Calculated properties

Task: estimate the HSE06+D3 result for orthorhombic tungsten difluoride dioxide (WO<sub>2</sub>F<sub>2</sub>) in Pmc2<sub>1</sub>.
Answer: E<sub>f</sub> -2.34 eV atom⁻¹

Q: What does DFT (r2SCAN) give for orthorhombic LaTa<sub>3</sub>O<sub>9</sub> in Pnma?
A: The E<sub>f</sub> is -3.31 eV atom⁻¹.

Q: What does DFT (r2SCAN) give for orthorhombic Co<sub>3</sub>RuGa<sub>4</sub> in Pmmm?
A: The E<sub>f</sub> is -0.23 eV atom⁻¹.

Task: estimate the r2SCAN+rVV10 result for orthorhombic Na<sub>2</sub>AgIn<sub>3</sub> in Fmm2 (NM calculation).
Answer: E<sub>f</sub> -0.15 eV atom⁻¹

Q: What does hybrid DFT (HSE06) give for Ca2SnO4 in Fd-3m?
A: The E<sub>f</sub> is -2.42 eV atom⁻¹.

Q: What does DFT (r2SCAN) give for tetragonal Zr<sub>2</sub>TaOs<sub>5</sub>B<sub>2</sub> in P4/mbm?
A: The E<sub>f</sub> is -0.62 eV atom⁻¹.

Task: estimate the DFT (r2SCAN) result for tetragonal Zr<sub>4</sub>Co<sub>4</sub>Ge<sub>7</sub> in I4/mmm.
Answer: E<sub>f</sub> -0.56 eV atom⁻¹

Q: What does DFT (r2SCAN) give for trigonal BaCd<sub>2</sub>O<sub>3</sub> in P-3m1?
A: The E<sub>f</sub> is -1.67 eV atom⁻¹.

Q: What does r2SCAN+rVV10 give for hexagonal CsCdP in P6<sub>3</sub>/mmc?
A: The E<sub>f</sub> is -0.46 eV atom⁻¹.

Task: estimate the r2SCAN+rVV10 result for orthorhombic potassium selenide (K<sub>2</sub>Se) in Pnma.
Answer: E<sub>f</sub> -1.29 eV atom⁻¹
When K2Se (Fm-3m) is measured, the formation enthalpy is -395 kJ/mol, or -1.36 eV/atom (298 K).

Task: estimate the DFT (r2SCAN) result for monoclinic Cu<sub>3</sub>In<sub>3</sub>O<sub>8</sub> in P2<sub>1</sub>/c.
Answer: E<sub>f</sub> -1.29 eV atom⁻¹

Q: What does r2SCAN+rVV10 give for monoclinic Ba<sub>2</sub>MgBr<sub>6</sub> in P2<sub>1</sub>/c?
A: The E<sub>f</sub> is -2.27 eV atom⁻¹.

Task: estimate the r2SCAN+rVV10 result for monoclinic Ag<sub>2</sub>ZnSnTeSe<sub>3</sub> in Cm.
Answer: E<sub>f</sub> -0.34 eV atom⁻¹

Q: What does r2SCAN+D4 give for stage-2 LiC<sub>12</sub>?
A: The E<sub>f</sub> is -0.01 eV atom⁻¹.

Task: estimate the DFT (r2SCAN) result for triclinic FeTe<sub>8</sub>S<sub>7</sub>O<sub>32</sub> in P1.
Answer: E<sub>f</sub> -1.05 eV atom⁻¹

Task: estimate the hybrid DFT (HSE06) result for tetragonal Ti<sub>2</sub>VO<sub>6</sub> in P4<sub>2</sub>/mnm.
Answer: E<sub>f</sub> -2.97 eV atom⁻¹

Q: What does DFT (PBEsol) give for Ti2ZnB2 in Cmmm?
A: The E<sub>f</sub> is -0.77 eV atom⁻¹.

Q: What does DFT (r2SCAN) give for TcCo2In8 in Cmmm?
A: The E<sub>f</sub> is 0.02 eV atom⁻¹.

Q: What does DFT (r2SCAN) give for triclinic CuSF in P-1?
A: The E<sub>f</sub> is -0.97 eV atom⁻¹.

Q: What does DFT (r2SCAN) give for CsCl-type ScZn?
A: The E<sub>f</sub> is -0.41 eV atom⁻¹.
Experiment gives it a formation enthalpy of -0.4301 eV/atom (298 K, high-temperature direct synthesis calorimetry).

Task: estimate the DFT (r2SCAN) result for orthorhombic TaRuSi in Ima2.
Answer: E<sub>f</sub> -0.68 eV atom⁻¹

Q: What does r2SCAN+rVV10 give for tetragonal RhAu<sub>8</sub> in I4/mmm?
A: The E<sub>f</sub> is 0.06 eV atom⁻¹.

Q: What does DFT (r2SCAN) give for MnCoGe in Pnma?
A: The E<sub>f</sub> is -0.22 eV atom⁻¹.

Task: estimate the r2SCAN+rVV10 result for tetragonal ordered Mg<sub>0.2</sub>Hg<sub>0.8</sub>Te in I-4.
Answer: E<sub>f</sub> -0.33 eV atom⁻¹